Calculated properties

crystal & space group & observed & functional & remark & result \\
\hline
Al2CuHf & C2/m & - & WC & - & average DOS within approximately ±0.4 eV of the Fermi level 0.379 states/eV per atom \\
Al6Ga3Hf2Zr & Fmmm & - & optB88-vdW & - & average DOS within approximately ±0.4 eV of the Fermi level 0.321 states/eV per atom \\
Sn4As7N & R3 & - & HSEsol & - & average DOS within approximately ±0.4 eV of the Fermi level 0.222 states/eV per atom \\
Be3Cu5S6Se2 & P3m1 & - & r2SCAN & - & average DOS within approximately ±0.4 eV of the Fermi level 0.484 states/eV per atom \\
Mg4Mn4Si3Ge & I4mm & - & LDA & not the ground state & average DOS within approximately ±0.4 eV of the Fermi level 0.601 states/eV per atom; spin polarization ratio near the Fermi energy -5.30 %; largest atomic spin magnetic moment 1.583 Bohr magnetons \\
AgAuCaSi2 & F222 & - & LDA & - & average DOS within approximately ±0.4 eV of the Fermi level 0.284 states/eV per atom \\
rhombohedral lanthanum iron oxide & R-3c & LaFeO3 (orthorhombic perovskite, Pnma): ordered moment = 4.6 μB (for Fe) & r2SCAN & - & average DOS within approximately ±0.4 eV of the Fermi level 0.186 states/eV per atom; spin polarization ratio near the Fermi energy -29.73 %; largest atomic spin magnetic moment 4.044 Bohr magnetons \\
Cd2GeSe6Sn3 & C2/m & - & r2SCAN & - & average DOS within approximately ±0.4 eV of the Fermi level 0.142 states/eV per atom; highest Γ-point phonon frequency of the simulation cell 148.7 1/cm \\